Computed values

We ran HSEsol on In18GeSb6S35 (No. 6) and found that its average volume per atom is 22.7 Å³/atom.

We ran DFT (r2SCAN) on VReFeSi (No. 216) and found that its average volume per atom is 12.2 Å³/atom.

We ran r2SCAN+U on Ca16YCu31O64 (No. 1) and found that its average volume per atom is 11.0 Å³/atom.

When Ba2SrSi4 (No. 136) is calculated with DFT (r2SCAN), the average volume per atom is 29.9 Å³/atom.

We ran DFT (r2SCAN) on LaMgGe (No. 129) and found that its average volume per atom is 24.8 Å³/atom.

When Co3Ga2Ge (No. 51) is calculated with DFT (r2SCAN), the average volume per atom is 11.8 Å³/atom.

We ran DFT (r2SCAN) on HfZrTlB2 (No. 164) and found that its average volume per atom is 15.4 Å³/atom.

We ran DFT (r2SCAN) on MnFe (No. 51) and found that its average volume per atom is 13.4 Å³/atom.

When MgGaAlON2 (Cmc21) is calculated with DFT (r2SCAN), the average volume per atom is 11.3 Å³/atom.

When Cd2Zn4(NH2)3F9 (No. 31) is calculated with hybrid DFT (HSE06), the average volume per atom is 12.7 Å³/atom.

In the lab, B2O3 (P3121) shows a volume of 9.05 Å³/atom (diffraction). When B2O3 (No. 7) is calculated with DFT (r2SCAN), the average volume per atom is 13.5 Å³/atom.

We ran DFT (r2SCAN) on Sc3Sb2N2 (No. 166) and found that its average volume per atom is 18.1 Å³/atom.